Mo4SiC2P [P-6m2] | DFT-HSE06 | density of electronic states g(E) within roughly 0.2 eV on either side of the Fermi level: 0.489 states/eV per atom
La2Ru2Zn [Immm] | PBEsol+DMFT | highest long-lived on-site d-electron moment in the paramagnetic (PM) phase: 0.155 Bohr magnetons | largest instantaneous d-electron local moment: 1.488 Bohr magnetons | quasiparticle mass enhancement: 1.210
CuAu2BiSe4 [I-42m] | DFT-HSE06 | E_f: -0.05 eV per atom
HfSi2GeO8 [Cmm2] | SCAN (remark: doubtful: it includes the strain energy of another functional's geometry) | E_f: -2.79 eV per atom
HgP2 [C2/m] | DFT-r2SCAN | E_f: 0.40 eV per atom
SnGeBi2Te5 [R3m], +1.6% uniaxial strain along [1-100] | r2SCAN+rVV10 | frequency of the lowest Γ-point optical mode (negative values denote imaginary frequencies): 24.19 cm-1
MgGaAlO4 [R3m] | DFT-r2SCAN | calculated E_gap: 3.77 eV
BaVF6 [R-3m] | r2SCAN-L | mean atomic volume: 14.0 A^3/atom
GeSi3 [Pmmn], (001) biaxial strain, ε = -1.5% | DFT-r2SCAN | first-shell Ge bond distance (max.): 2.389 Å | out-of-plane strain normal to (001): 1.087 %
Y2Sc2Si2N [I4/mmm] | BEEF-vdW | E_f: -1.09 eV per atom
LiMg2Hf3Ir6 [Immm] | DFT-r2SCAN (remark: without LO-TO splitting) | maximum zone-center phonon frequency (no LO-TO splitting): 407 cm-1
Zn3Al [P63/mmc] | rMS-RPBEl | density of electronic states g(E) within roughly 0.2 eV on either side of the Fermi level: 0.288 states/eV per atom
Cr2InB2 [Cmmm], +4.5% uniaxial deformation along [010] | DFT-r2SCAN (remark: without LO-TO splitting) | maximum zone-center phonon frequency (no LO-TO splitting): 910 cm-1
Sc4AlGa3 [Cm], at 20 GPa | DFT-PBEsol | density of electronic states g(E) within roughly 0.2 eV on either side of the Fermi level: 1.082 states/eV per atom
CaCdOS [P63mc] | DFT-r2SCAN | direction-averaged hole mass m_h (harmonic mean): 0.569 m0
InBr2I [P-1], at 2 GPa | r2SCAN+D3(BJ) | frequency of the lowest Γ-point optical mode (negative values denote imaginary frequencies): 41.55 cm-1
Cs2SF4Cl2 [I4/m], using the Cs2SeF4Cl2 cell parameters | SG4 | mean electronic dielectric constant ε_∞: 2.415 | directionally averaged long-wavelength refractive index: 1.554 | double refraction (n_e − n_o): 0.191
CaMoAsO6 [P312], using the BaMoAsO6 cell parameters | DFT-HSE06 | frequency of the lowest Γ-point optical mode (negative values denote imaginary frequencies): -69.68 cm-1
Zr6PdSi2 [P-62m] | DFT-r2SCAN | phonon-limited in-plane resistivity ρ_ab at 300 K: 130.5 μΩ·cm | phonon resistivity ρ_ph parallel to c at T = 300 K: 44.58 μΩ·cm | electron-phonon coupling strength λ: 0.572 | electron MFP at 300 K: 2.390 nm
AgCd2AlS4 [I-42m] | AM05 | mean atomic volume: 22.9 A^3/atom
NbZn3Pt4 [I4/mmm] | DFT-HSE06 | density of electronic states g(E) within roughly 0.4 eV on either side of the Fermi level: 0.424 states/eV per atom | polycrystalline shear modulus in the Voigt-Reuss-Hill approximation: 68.74 GPa | E_VRH: 185.3 GPa | ω_max(Γ) of the simulation cell: 229.7 cm-1 | mixing energy relative to NbPt and ZnPt in the P4/mmm structure: 156.5 meV atom⁻¹ | isotropic Poisson ratio (VRH): 0.348
ZnInGaHfN4 [Pm] | HISS+SOC | calculated E_gap: 2.33 eV
FeSi-type RuGe | DFT-r2SCAN | cell length a: 4.854 Å | mass density: 10.09 g/cm3 | mean nearest-neighbour distance: 2.448 Å | smallest first-neighbour distance of germanium: 2.448 Å | first-shell Ge bond distance (max.): 3.020 Å [measured: a = 4.85 Å (cubic)]
Ga2Al3N5 [R3m], (0001) biaxial strain, ε = -3.6% | GW (G₀W₀@r2SCAN) | calculated E_g^dir: 4.682 eV [measured: Al0.6Ga0.4N (alloy, wurtzite, P63mc): band gap = 4.72 eV (film, 295 K, optical transmission)]